{"compound": "Pt3Cu4Al5", "space_group": "Cmm2", "method": "EAM (force field)", "remark": "doubtful: it relaxed to a cell whose proportions differ from the given one's by over 8%; without LO-TO splitting", "top zone-centre optical mode [cm-1]": 332}
{"compound": "rutile germanium dioxide", "space_group": "No. 136", "measured": "highest zone-centre phonon = 870 cm⁻¹ (rutile, single crystal, nonpolarized backscattering Raman)", "method": "LDA", "remark": "without LO-TO splitting", "top zone-centre optical mode [cm-1]": 841}
{"compound": "trigonal MgHgZnS₃", "space_group": "No. 156", "method": "PBEsol", "remark": "without LO-TO splitting", "top zone-centre optical mode [cm-1]": 363}
{"compound": "orthorhombic BC₂As", "space_group": "No. 25", "method": "PET-MAD-S 1.6 (machine-learned potential)", "remark": "without LO-TO splitting", "top zone-centre optical mode [cm-1]": 985}
{"compound": "trigonal PbSiGe₂", "space_group": "No. 156", "method": "MACE-MPA-0 (machine-learned potential)", "remark": "without LO-TO splitting", "top zone-centre optical mode [cm-1]": 323}
{"compound": "orthorhombic FePdNi₂", "space_group": "No. 25", "method": "EAM (force field)", "remark": "without LO-TO splitting", "top zone-centre optical mode [cm-1]": 277}
{"compound": "orthorhombic BaBiO₂I", "space_group": "No. 63", "method": "PBEsol", "remark": "without LO-TO splitting", "top zone-centre optical mode [cm-1]": 513}
{"compound": "HgZnSe2", "space_group": "P3m1", "system": "+4.5% shear strain between [11-20] and [1-100]", "method": "Stillinger-Weber (force field)", "remark": "without LO-TO splitting", "top zone-centre optical mode [cm-1]": 318}
{"compound": "orthorhombic Pb₃Si₂C₃", "space_group": "No. 38", "method": "PET-OMAD-S (machine-learned potential)", "remark": "doubtful: it relaxed to a cell whose proportions differ from the given one's by over 8%; without LO-TO splitting", "top zone-centre optical mode [cm-1]": 1161}
{"compound": "SnGe2S3", "space_group": "I4/mmm", "method": "LDA", "remark": "without LO-TO splitting", "top zone-centre optical mode [cm-1]": 228}
{"compound": "orthorhombic Fe₂PtCo", "space_group": "No. 47", "method": "SevenNet-l3i5 (machine-learned potential)", "remark": "without LO-TO splitting", "top zone-centre optical mode [cm-1]": 302}
{"compound": "trigonal In₄AlBP₆", "space_group": "No. 156", "method": "PET-OMAD-S (machine-learned potential)", "remark": "without LO-TO splitting", "top zone-centre optical mode [cm-1]": 669}